formula; space group; case; method; result; measured
Ga7P5Sb2; Cm, monoclinic; -; PBEsol; computed energy separation between the highest filled and lowest empty states 0.000 eV; -
monoclinic Y2O3; C2/m; -; HISS; "computed width of the largest electronic gap close to EF 6.459 eV; computed energy separation between the highest filled and lowest empty states 6.459 eV"; Y2O3 (cubic bixbyite, Ia-3): optical gap 5.71 eV (powder, diffuse reflectance)
Ru4Pt3; I4/mmm, tetragonal; neutral missing Ru atom (v_{Ru}) (site 2 of 2), 35-atom cell; r2SCAN; mean density of states in a window of roughly ±0.4 eV centred on EF 0.935 states/eV per atom; -
Fe3CoNi3; R3m; (11-20) surface, 6.2 Å film; r2SCAN; surface formation energy 2.31 J/m2; -
U2Co2Al(100) slab; P4/mbm, tetragonal; 7.0 Å film; LDA; magnetization M 0.39 Bohr magnetons per atom; -
Mo2PtPd6; C2/m; (100) surface, 11.0 Å film; r2SCAN; surface formation energy 1.87 J/m2; -
Mg3CdZn2S6; Cm, monoclinic; neutral Zn-on-Mg antisite (Zn_{Mg}) (site 3 of 3), 36-atom cell; r2SCAN; "mean outward NN displacement Δr around the defect -0.082 Å; maximum atomic displacement in the host lattice 0.085 Å"; -
AlB3N2P2; Cm, monoclinic; -; rev-vdW-DF2; computed direct band gap 1.911 eV; -
Ru3CuAl4; Pmmm; Ga substituting for Al (next to 6 Al and 8 Ru), 1 in 16; r2SCAN+rVV10+SOC; mean density of states in a window of roughly ±0.4 eV centred on EF 0.287 states/eV per atom; -
InGa3P3Sb; Pm, monoclinic; -; r2SCAN; bulk elastic modulus 70 GPa; -
SrSbO2Cl; P21/m; (010) surface, 6.2 Å film; SCAN+rVV10; IP 5.52 eV; -
Fr2NaTlCl6; Fm-3m, cubic; Hg replacing Na (Hg_{Na}), 1 in 4; HSE06; energy of substitution 3.18 eV; -